Computed values

orthorhombic Ga2Ca5Sb6 (#55) by r²SCAN+rVV10 → density-of-states mass of conduction electrons 0.67 mₑ, NC (300 K) 1.4e+19 per cm³, gap to the next-higher conduction band 0.00 eV, effective hole mass 0.37 mₑ, hole density-of-states effective mass 1.1 mₑ, effective density of states in the valence band at 300 K 3e+19 per cm³
monoclinic Nb2Mg2CuO8 (#15) by DFT-r2SCAN → density-of-states mass of conduction electrons 2.2 mₑ, NC (300 K) 8.4e+19 per cm³, E(next same-spin CB) − E(lowest CB) 0.09 eV, E_CBM(opposite spin) − E_CBM 2.20 eV, effective hole mass 13 mₑ, hole density-of-states effective mass 7.4 mₑ
tetragonal PdKPS4 (#140) by r²SCAN+rVV10 → density-of-states mass of conduction electrons 1.3 mₑ, NC (300 K) 3.9e+19 per cm³, gap to the next-higher conduction band 0.51 eV, effective hole mass 2.1 mₑ, hole density-of-states effective mass 2.1 mₑ, effective density of states in the valence band at 300 K 7.9e+19 per cm³
orthorhombic Ag3KO2 (#72) by DFT-r2SCAN → density-of-states mass of conduction electrons 1.3 mₑ, NC (300 K) 3.7e+19 per cm³, gap to the next-higher conduction band 1.32 eV, effective hole mass 0.82 mₑ, hole density-of-states effective mass 0.89 mₑ, effective density of states in the valence band at 300 K 2.1e+19 per cm³
orthorhombic C2H6AlF4N5 (#43) by r²SCAN+rVV10 → density-of-states mass of conduction electrons 13 mₑ, NC (300 K) 1.1e+21 per cm³, gap to the next-higher conduction band 0.00 eV, effective hole mass 12 mₑ, hole density-of-states effective mass 8.6 mₑ, effective density of states in the valence band at 300 K 6.3e+20 per cm³
K7CaLu2B15O30 (R32) by DFT-r2SCAN → density-of-states mass of conduction electrons 0.63 mₑ, NC (300 K) 1.3e+19 per cm³, gap to the next-higher conduction band 0.93 eV, effective hole mass 4.4 mₑ, hole density-of-states effective mass 11 mₑ, effective density of states in the valence band at 300 K 9.1e+20 per cm³
Tl3SbS3 (R3m) by r²SCAN+rVV10 → density-of-states mass of conduction electrons 2.0 mₑ, NC (300 K) 6.8e+19 per cm³, gap to the next-higher conduction band 0.29 eV, effective hole mass 0.72 mₑ, hole density-of-states effective mass 1.3 mₑ, effective density of states in the valence band at 300 K 3.7e+19 per cm³; vs experimental value: hole mass 0.196 m_e (light holes, 10 K, from exciton line shapes in wavelength-modulated reflection)
rhombohedral Al3RbCs2F12 (#166) by DFT-r2SCAN → density-of-states mass of conduction electrons 0.49 mₑ, NC (300 K) 8.6e+18 per cm³, gap to the next-higher conduction band 1.71 eV, effective hole mass 15 mₑ, hole density-of-states effective mass 31 mₑ, effective density of states in the valence band at 300 K 4.3e+21 per cm³